Computed values

According to r2SCAN meta-GGA, Sr3NiN3 (space group Cmcm) (remark: doubtful: two programs disagree under PBEsol) has a largest atomic spin magnetic moment of 0.464 μ_B.
When unstrained LaBi2O4Cl (P21/c) is measured, the band gap is 2.79 eV (powder, optical absorption edge). According to HSE06 hybrid DFT, LaBi2O4Cl (space group P4/mmm) (fixed TmBi2O4Cl cell) has a theoretical Eg^dir of 2.875 eV.
According to TASK, In5AlP6 (space group Pm) (+2.25% isotropic strain within the (010) plane) has a theoretical energy gap of 1.76 eV.
Measurements on PdTe (NiAs type, P63/mmc) find a band gap of 0 eV (a metal, no gap). At the WC level, PdTe (palladium monotelluride) (space group F-43m) shows a theoretical energy gap of 0.00 eV.
At the vdW-DF3-opt1 level, AgCo3Al4 (space group P4/mmm) shows a theoretical energy gap of 0.00 eV.
At the Stillinger-Weber (force field) level, Cd4Hg2SeSTe4 (space group C222) (-0.5% isotropic strain within the (001) plane) shows a cell volume per atom of 31.0 Å³/atom.
At the WC level, ordered ZnS0.2Te0.8 (space group Imm2) (remark: doubtful: it includes the strain energy of another functional's geometry) shows a formation energy from the elements of -0.46 eV per atom.
At the DFT (PBEsol) level, Au2SnS2Se (space group Cmc21) (remark: doubtful) shows an a of 11.60 Å.
According to r2SCAN meta-GGA, Zn3Al4Ga (space group R-3m) ([1-100], [11-20] shear strain component = +3.6%) has a density of electronic states g(E) within roughly 0.2 eV on either side of the Fermi level of 0.326 states/eV per atom, an E(ε) − E(0) of 1.254 meV/atom and a shear stress of 0.761 GPa.
At the PET-OMat-S (machine-learned potential) level, In4Pd6SnPb (space group C2/m) (-0.5% isotropic strain within the (100) plane) shows a cell volume per atom of 18.8 Å³/atom.
At the HSEsol level, MnFe2PdPt2 (space group P4mm) (fixed MnFe2PdNi2 cell) shows a theoretical energy gap of 0.00 eV.
At the MACE-MPA-0 (machine-learned potential) level, LaZrCo2Ge2 (space group P-3m1) shows a lowest zone-centre optic mode frequency (negative when imaginary) of 91.51 cm^-1.
At the DFT (PBEsol) level, ordered Al0.8In0.2P0.4Sb0.6 (space group Imm2) shows a harmonic mean of the directional hole effective masses of 0.193 m_0.
At the HSE06 hybrid DFT level, In2SnS (space group Pmn21) (on the lattice of In2SnSe) shows a density of electronic states g(E) within roughly 0.2 eV on either side of the Fermi level of 0.084 states/eV per atom.
According to vdW-DF3-opt1, W2MoCo3 (space group Pmm2) has a density of electronic states g(E) within roughly 0.2 eV on either side of the Fermi level of 1.148 states/eV per atom.
According to PET-MAD-S 1.6 (machine-learned potential), CaAu4P2 (space group R-3m) has an elastic stiffness coefficient c44 of 15.31 GPa, an isotropic Poisson ratio (VRH) of 0.391, a longitudinal wave speed cL in a polycrystal of 3.136 km/s, a transverse sound velocity vt of the polycrystalline aggregate of 1.326 km/s and a θD^el of 167.1 K.
According to SevenNet-l3i5 (machine-learned potential), AgTlO2 (space group R-3m) (+1.2% biaxial strain in the (11-20) plane) has a cell volume per atom of 17.3 Å³/atom.
At the DFT (PBEsol) level, PdAsSe (space group P213) shows a formation energy from the elements of -0.39 eV per atom.
At the DFT (PBEsol) level, TlAsP2O6 (space group P21) shows a harmonic mean of the directional hole effective masses of 2.621 m_0.
At the revTPSS level, Zr2WCr2Mo (space group C2/m) shows a density of electronic states g(E) within roughly 0.2 eV on either side of the Fermi level of 0.600 states/eV per atom.
According to r2SCAN meta-GGA, SrNiCuAu (space group Pm) (+0.5% isotropic strain within the (100) plane) has an a of 5.722 Å, a lattice parameter b of 4.299 Å, a c lattice constant of 7.266 Å, a crystal density of 8.035 g/cm3, a mean nearest-neighbor separation of 2.579 Å and a minimum first-shell distance around Au of 2.492 Å.
At the MVS level, monoclinic CaGe2O5 (external pressure of 16 GPa) shows an effective mass of electrons of 0.38 m_0.
At the r2SCAN meta-GGA level, Pt3NiZn (space group Cmcm) (collinear AFM, moments changing sign from one (001) plane to the next) shows a total magnetic moment per atom of 0.00 μB per atom.
In the lab, LaTiO3 (Pm-3m) at ambient pressure shows a = 3.92 Å (diffraction). At the r2SCAN meta-GGA level, cubic lanthanum titanium trioxide (space group Pm-3m) (external pressure of 4 GPa) shows an a of 3.910 Å, a crystal density of 6.523 g/cm3, a mean nearest-neighbor separation of 2.117 Å, a minimum first-shell distance around O of 1.955 Å, a longest center-to-vertex distance in the O coordination polyhedron of 1.955 Å and a volumetric strain of -1.986 %.
According to DFT (PBEsol), NbVZr2Ti4As4 (space group Amm2) has a density of electronic states g(E) within roughly 0.4 eV on either side of the Fermi level of 0.758 states/eV per atom, an electron spin polarization in an energy window around EF of 10.24 % and a largest atomic spin magnetic moment of 1.127 μ_B.
At the r2SCAN+D3(BJ) level, WMoSSe2Te (space group P3m1) (+2% biaxial strain in the (0001) plane, other dimensions held) shows an E(ε) − E(0) of 11.03 meV/atom and a mean in-plane stress σ∥ (positive = tensile) of 4.173 GPa.
At the vdW-DF-cx level, SnNS3 (space group R-3) (-3.6% uniaxial deformation along [11-20], cell otherwise fixed) shows a density of electronic states g(E) within roughly 0.2 eV on either side of the Fermi level of 0.220 states/eV per atom.
At the MACE-MPA-0 (machine-learned potential) level, SrTiNiAs2 (space group F222) shows a transverse sound velocity vt of the polycrystalline aggregate of 2.059 km/s and a θD^el of 250.6 K.
According to BEEF-vdW, CaIr5 (space group P6/mmm) has a cell volume per atom of 17.9 Å³/atom.
At the r2SCAN+D3(BJ) level, NbW2S3Te3 (space group Cm) (+2.4% isotropic strain within the (100) plane) shows an a of 13.58 Å, a lattice parameter b of 3.498 Å, a c lattice constant of 10.70 Å, a crystal density of 7.488 g/cm3, a mean nearest-neighbor separation of 2.503 Å and a minimum first-shell distance around S of 2.379 Å.
At the MS2 level, Au3AsSe4 (space group P-43m) shows a density of electronic states g(E) within roughly 0.2 eV on either side of the Fermi level of 0.538 states/eV per atom.
According to r2SCAN meta-GGA, K4ThSe4 (space group C2/m) has an effective mass of electrons of 0.55 m_0.